HSE06@PBE predicts that ordered CdSe0.25Te0.75 (Cm) has a calculated smallest direct gap of 1.139 eV. HSE06 predicts that beta-Si3N4 (P63/m) has a calculated smallest direct gap of 6.003 eV. As measured, Si3N4 (Fd-3m) has a band gap of 5.05 eV. GW (G0W0 from PBE) gives ordered Sn0.25Si0.75 (P-4m2) a calculated smallest direct gap of 0.910 eV. HSE06 predicts that tetragonal perovskite BTO (+1.6% uniaxial deformation along [001], cell otherwise fixed) has a calculated smallest direct gap of 3.856 eV. When unstrained BaTiO3 (P4mm) is measured, the smallest direct gap is 3.05 eV (298 K, optical absorption). r2SCAN predicts that Sc3Al2GaN6 (Pmm2) (using the Sc3Al2InN6 cell parameters) has a calculated smallest direct gap of 1.357 eV. PBE gives ordered Ge0.5Si0.5O2 (P-421m) (using the SnSiO4 cell parameters) a calculated smallest direct gap of 0.784 eV. RPBE predicts that a sheet of Sn2SeTe has a calculated smallest direct gap of 0.851 eV. LDA predicts that GaAlPAs (Pmm2) (+1% biaxial strain in the (001) plane, other dimensions held) has a calculated smallest direct gap of 1.347 eV. HSE06 gives PbCl2 (Fm-3m) (-1.5% uniaxial strain along [110]) a calculated smallest direct gap of 5.213 eV. Measurements on PbCl2 (Pnma) find a band gap of 4.86 eV (probably a direct gap, at an unstated temperature, from optical spectra, on microcrystals embedded in NaCl). r²SCAN+D4 predicts that MgCd2S3 (P3m1) has a calculated smallest direct gap of 2.079 eV. HSE06@PBE gives InGaAlN3 (Cm) a calculated smallest direct gap of 2.250 eV. PBE0 gives ScCu2InO4 (C2/m) (+3% equibiaxial strain in (010), other strain components zero) a calculated smallest direct gap of 3.162 eV. r²SCAN+D4 gives Al2Ga2P3As (Pm) (uniaxially strained by +1.6% along [100]) a calculated smallest direct gap of 1.761 eV. PBEsol gives α-aluminum arsenate a calculated smallest direct gap of 4.002 eV. GW (G0W0 from PBE) gives Na3SI (R3) (using the Ag3SI cell parameters) a calculated smallest direct gap of 4.718 eV. r2SCAN predicts that Ba2SrSn3O9 (P4/mmm) (using the Ba2SrTi3O9 cell parameters) has a calculated smallest direct gap of 3.836 eV. HSEsol predicts that BaAgAs (P63/mmc) (+3% equibiaxial strain in (10-10), other strain components zero) has a calculated smallest direct gap of 0.263 eV. r2SCAN predicts that ordered In0.5Ga0.5P (Cm) has a calculated smallest direct gap of 1.567 eV. Measurements on In0.5Ga0.5P (alloy, F-43m) find a band gap of 1.85 eV (direct). GW (G0W0 from PBE) gives HfZrTi2O8 (C2/m) a calculated smallest direct gap of 3.582 eV. GW (G0W0 from PBE) gives InGa3As4 (P-43m) (-1.2% biaxial strain in the (001) plane) a calculated smallest direct gap of 0.905 eV. In the lab, In0.25Ga0.75As (alloy, F-43m) shows a band gap of 1.18 eV (film, strained on GaAs, optical measurement). HSE06@PBE predicts that NaH6TeO6F (R3) (-1.6% uniaxial strain along [0001]) has a calculated smallest direct gap of 5.705 eV. HSE06@PBE predicts that HfSi5N8 (I-4) has a calculated smallest direct gap of 4.864 eV. HSE06@PBE predicts that WO3 (P-421m) has a calculated smallest direct gap of 2.764 eV. Experimentally, WO3 (P21/c) has a smallest direct gap of 3.5 eV (direct optical gap, photoelectrochemical). PBE gives In3GaP4 (Cm) a calculated smallest direct gap of 0.490 eV. When In0.75Ga0.25P (P63mc) is measured, the band gap is 1.6 eV (nanostructure, 10 K, photoluminescence assigned to band-to-band emission).